crystal & space group & case & functional & remark & result & observed \\
\hline
CdZn4S4Se & R3m & -0.75% biaxial strain in the (0001) plane & Stillinger-Weber (force field) & - & energy relative to the unstrained cell 1.017 meV/atom; mean in-plane stress, positive in tension -1.009 GPa & - \\
orthorhombic platinum silicide & - & - & GGA-PBE & doubtful: it includes the strain energy of another functional's geometry & formation energy -0.6 eV per atom & formation enthalpy -120 kJ/mol (298.15 K) \\
W3MoO12 & P4/mmm & +1.12% shear strain between [100] and [001] & PET-MAD-S 1.6 (machine-learned potential) & - & energy relative to the unstrained cell 0.340 meV/atom; shear stress 0.706 GPa & - \\
ScBN2 & P3m1 & - & GGA-PBEsol & doubtful & electron effective mass 0.91 electron masses & - \\
InAl2N3 & Cmc21 & -2% biaxial strain in the (001) plane & GGA-PBE & - & hole mass (harmonic mean over directions) 0.684 m_e; energy relative to the unstrained cell 11.93 meV/atom; mean in-plane stress, positive in tension -7.967 GPa & - \\
BiGa2AlN4 & Pm, #6 & - & HSEsol & - & calculated band gap 0.5 eV & - \\
delta-WN & P-6m2 & - & WC & - & density of states within about 0.2 eV of the Fermi level 0.478 states/eV per atom; mean Fermi velocity 7.483 10⁵ m/s & - \\
Cs2AuAsF6 & Fm-3m, #225 & - & RPBE & - & calculated smallest direct gap 1.601 eV & - \\
Mg4S2SeTe & P3m1, #156 & - & GGA-PBE & - & formation energy -1.2 eV per atom & - \\
RbBiO2 & R-3m & - & GGA-PBEsol & - & hole mass (harmonic mean over directions) 1.881 m_e & - \\
PbGeAs2 & R3m, #160 & - & revPBE+D3(BJ) & - & elastic constant C44 -14.59 GPa & - \\
MnFePtCo & P4mm, #99 & - & GGA-PBEsol & - & formation energy 0.0 eV per atom & - \\
tungsten dioxide (WO2) & Fm-3m, #225 & at p = 6 GPa & optB88-vdW & - & volume 10 Å³ per atom & WO2 (P21/c) at ambient pressure: volume 11.09 Å³/atom (diffraction) \\
indium monosulfide (InS) & Pnma, #62 & - & RPBE & doubtful: it includes the strain energy of another functional's geometry & energy relative to the Pnnm structure 122.3 meV/atom & - \\
Pd & Fm-3m & - & SCAN & - & volume 15 Å³ per atom & volume 14.71 Å³/atom (diffraction) \\
ZrTiO4 & I41/amd & +0.5% biaxial strain in the (100) plane & GGA-PBE & - & electron effective mass 1.25 electron masses & - \\